Simulation summary

gallium(II) sulfide (space group #166), 2D slab, 3 layers by PBE+D4 => ionization potential 5.77 eV [experimental value: GaS (P63/mmc): ionisation energy 6.5 eV]
NbTaMgO₆ (space group #113), Mo_Nb defect, 1 in 4 by PBEsol => net spin moment of the cell 1 μB
Na3BiO4 (space group I-42m), (100) surface, 5.2 Å film by PBE => surface energy 0.63 J/m²
fcc nickel by EAM (force field) => longitudinal speed of sound in a polycrystal 5.726 km/s, transverse speed of sound in a polycrystal 3.064 km/s, elastic Debye temperature 459.5 K [experimental value: longitudinal speed of sound 5630 m/s (from measured elastic properties), transverse speed of sound 3.13 km/s (polycrystal), Debye temperature 440 K (calorimetric, fit at T near theta/2)]
In₆P₂As₃Sb (space group #8) by r2SCAN => volume 28.6 Å³ per atom
Zn₃S₂Se (space group #160), Cl_S defect (site 2 of 4), 25% Cl by PBEsol => calculated widest gap near the Fermi level 0.378 eV, calculated gap between filled and empty levels 0.000 eV
HfZrTiN3 (space group P3m1), W substituting for Ti, 1 in 4 by PET-OMat-S (machine-learned potential) => substitution energy 3.35 eV
rubidium nickel chloride (space group #194), Niᵢ× defect, 30-atom cell by PBEsol => net spin moment of the cell 12 μB, largest spin moment on one atom 1.416 μB